With DFT-PBEsol, we obtain for hexagonal Li3P (P63/mmc) (+2% biaxial strain in the (0001) plane) a perpendicular strain ε⊥ along the (0001) normal of -0.131 %.

With GFN1-xTB (tight binding), we obtain for ReMo3S5Se3 (Pm, No. 6) (under biaxial strain of -0.75% in the (001) plane) (remark: doubtful: it relaxed to a cell whose proportions differ from the given one's by over 8%) an atomic volume of 18 A^3/atom.

With DFT-PBE, we obtain for Ti2N2O (Cmc21, No. 36) an atomic volume of 17 A^3/atom.

Calculations on SnGeSi2O8 (Pmmm, No. 47) with PW91 yield an average electron effective mass of 0.31 m_e.

With PET-OMat-S (machine-learned potential), we obtain for PdFeHfSi2 (I-4m2, No. 119) a bulk modulus B0 of 176 GPa.

Calculations on Ti3WO8 (C222, No. 21) with DFT-PBEsol yield a d_max from O to its first coordination shell of 2.014 Å.

Calculations on BaSrZrTiO6 (P4/nmm) with rigid-ion Morse (force field) yield a bulk modulus B0 of 171 GPa.

Calculations on TiZrBa2O6 (P4/mmm, No. 123) (under biaxial strain of -1.5% in the (001) plane) with rigid-ion Morse (force field) yield an atomic volume of 13 A^3/atom.

With HSE06@PBE, we obtain for rock-salt AgI (under biaxial strain of -0.8% in the (001) plane) a calculated minimum direct band gap of 3.585 eV. In experiments on unstrained AgI (P63mc), the band gap is 2.8 eV.

Calculations on a nanosheet of InBiSe2Te (biaxial strain ε∥ = -0.5%) with DFT-PBEsol yield a strain energy of 0.574 meV atom⁻¹ and a mean normal membrane stress (tension positive) of -0.445 N/m.

Calculations on Cu (under biaxial strain of -1% in the (001) plane) with DFT-PBEsol (remark: doubtful: the differences between the cells may be largely numerical noise or rounding) yield a density of states N(E) averaged over approximately EF ± 0.2 eV of 0.298 states/eV per atom.

With DFT-HSE06, we obtain for GaScO3 (P63/mmc, No. 194) (under biaxial strain of -1.2% in the (11-20) plane) a calculated minimum direct band gap of 4.959 eV.